According to DFT-LDA, tetragonal BaTiO3 in P4mm has a volume per atom of 12.3 A^3/atom. In the lab, it shows a volume of 12.86 Å³/atom (diffraction).